formula, symmetry, system, method, result, experiment
BiSbAs2, P3m1, -, r2SCAN+rVV10, computed bandgap 0.00 eV, -
Zn2Ni3Li, P-3m1, -, DFT (r2SCAN), total magnetic moment per atom 0.00 μB per atom, -
Ru2Sr2O7, Cmc21, -, hybrid DFT (HSE06), computed direct band gap 2.08 eV, -
NaCa2ScO4, Cmmm, -, an optimally tuned hybrid (PBE-based), computed difference between the minimum direct gap and the fundamental gap with the optimally tuned hybrid functional 0.10 eV; optimally tuned αSR 28.4 %; quadratic spread of the Wannier function used to tune the functional 1.13 Å², -
Mg2Al3CrS8, R-3m, -, DFT (r2SCAN), bulk elastic modulus 88 GPa, -
Cs3CuO3, Pbca, -, r2SCAN+U, bulk elastic modulus 30 GPa, -
WYC2, Pnma, (101) slab, DFT (r2SCAN), E_surf 1.90 J/m2, -
Cd2CuTlSb2S6, I-42m, temperature: 300, Boltzmann equation in the hybrid HSE06, "average lattice thermal conductivity at 300 K from the Boltzmann transport equation (HSE06) 0.43 W/m·K; HSE06-BTE phonon thermal conductivity at 300 K, minimised over all directions 0.40 W/m·K; κL anisotropy (max/min) at 300 K from the HSE06 phonon BTE 1.17; mode-averaged phonon linewidth normalized by frequency at 300 K with the HSE06 hybrid functional 4.5 %; HSE06 coherence fraction κC/(κP + κC) at 300 K 41 %", -
NbW2GeSi5, I4mm, -, DFT (r2SCAN), computed bandgap 0.00 eV, -
chalcopyrite BeSiAs2, -, "temperature: 300, mass of: Be, mass: 28.1", "Boltzmann equation in r2SCAN+rVV10, with Be's mass set to 28.1", "relative coherence contribution to the lattice thermal conductivity at 300 K (BTE, r2SCAN, one element's mass changed) 0.54 %; four-phonon scattering fraction for heat-carrying modes at 300 K from the Boltzmann transport equation with r2SCAN and an altered atomic mass for one element 9.2 %; Λ50 at 300 K (phonon BTE, r2SCAN, mass of one element changed) 573.9 nm; BTE-calculated LTC along the a axis at 300 K using r2SCAN with one element assigned a different mass 96.87 W/m·K; b-axis lattice thermal conductivity at 300 K (BTE, r2SCAN) with the atomic mass of one element changed 96.87 W/m·K; κL along c at 300 K (r2SCAN BTE, mass of one atomic species changed) 97.95 W/m·K", -
AlN, P63mc, -, "r2SCAN, of the electrons alone, at long wavelengths", optical index n 1.911; birefringence 0.151, "AlN (phase not stated): refractive index 2.2 (single crystal, approximate, nearly constant over 400-600 nm)"
MnCN2, R-3m, -, DFT (r2SCAN), bulk elastic modulus 103 GPa, -
Li2O, Pnma, (102) surface, DFT (r2SCAN), E_surf 0.92 J/m2, -
SnZnO2, Pbca, -, hybrid DFT (HSE06), computed bandgap 3.18 eV, -
HgPd, P63/mmc, -, "r2SCAN, quasi-harmonic to first order", "average linear CTE at 300 K (r2SCAN) 20.7 ppm/K; average Grüneisen parameter at 300 K (r2SCAN) 2.58; αV BT (300 K, r²SCAN) 5.78 MPa/K; linear thermal expansion coefficient along the a axis at 300 K (r2SCAN) 28.9 ppm/K; r2SCAN lattice thermal expansion coefficient (1/b)(db/dT) at 300 K 28.9 ppm/K; c-axis CTE at 300 K (r2SCAN) 4.2 ppm/K", -
RbGeSbO5, Pna21, -, DFT (r2SCAN), theoretical density 4.89 g/cm^3; energy relative to competing phases -44 meV per atom; cohesive energy per atom 4.51 eV/atom, -
Y2SnSe2, P4/nmm, -, rev-vdW-DF2, atomic volume 24.9 Å^3/atom, -
Ga6Rh, Ccce, (101) slab, DFT (PBEsol), E_surf 0.83 J/m2, -
AlGaSi4As2, P63mc, -, r2SCAN+rVV10, theoretical density 3.49 g/cm^3; energy relative to competing phases 44 meV per atom; cohesive energy per atom 4.24 eV/atom, -
BeZr2B3, P6/mmm, -, "phonons alone in r2SCAN, at 300 K", electron mean free path λ at 300 K (r2SCAN) 13.5 nm, -
Cu3O4, P21/c, -, r2SCAN+U, modulus of rigidity (G) 54 GPa; Young's modulus of elasticity 137 GPa, -
Rh2Te, Pnma, (100) surface, DFT (PBEsol), work function Φ 4.64 eV, -
Cu2CdSnSe3S, Cm, -, DFT (r2SCAN), atomic volume 23.6 Å^3/atom, -
Ti2ScN3, P-3m1, -, "phonons alone in PBEsol, at 300 K", electronic mean free path ℓ at T = 300 K 5.7 nm, -
Mg2PdZnGe2, P-4m2, (101) surface, DFT (r2SCAN), E_surf 0.95 J/m2, -
KRbCsSb, F-43m, -, hybrid DFT (HSE06), computed direct band gap 1.72 eV, -
NbGaSrBaO6, F-43m, -, DD-RSH-CAM with spin-orbit coupling, computed lowest direct band-to-band transition energy minus band gap in DD-RSH-CAM 0.00 eV, -
GaZnDy, P-6m2, -, DFT (r2SCAN), electrical resistivity at 300 K 21.6 micro-ohm cm, -
SbAsSe3, P21/c, "wavelength: 430, thickness: 500, diameter: 20, bias: 1.2, gap: HSE06, bands: semilocal", "a photodiode's simulation (drift-diffusion, with HSE06's gap and AMSET on r2SCAN's bands)", photodiode cut-off frequency 14.21 GHz; quantum efficiency η at λ = 430 nm 100 %; bandwidth-efficiency product (BEP) 14.21 GHz; photocurrent density at saturation 2088.2 A/cm², -
VCr3O6, R3, -, r2SCAN+U+rVV10, atomic volume 9.8 Å^3/atom, -
3C-silicon carbide, -, temperature: 300, Boltzmann equation in the hybrid HSE06, "average lattice thermal conductivity at 300 K from the Boltzmann transport equation (HSE06) 529.86 W/m·K; HSE06-BTE phonon thermal conductivity at 300 K, minimised over all directions 529.86 W/m·K; κL anisotropy (max/min) at 300 K from the HSE06 phonon BTE 1.00; HSE06-BTE average phonon linewidth normalized by frequency at 300 K 0.12 %; relative coherence contribution to the lattice thermal conductivity at 300 K (BTE, HSE06) 0.62 %", "thermal conductivity 340 W/(m K) (290 K, handbook value)"
CaLi3SbO5, P-1, (1-22) slab, DFT (r2SCAN), E_surf 0.93 J/m2, -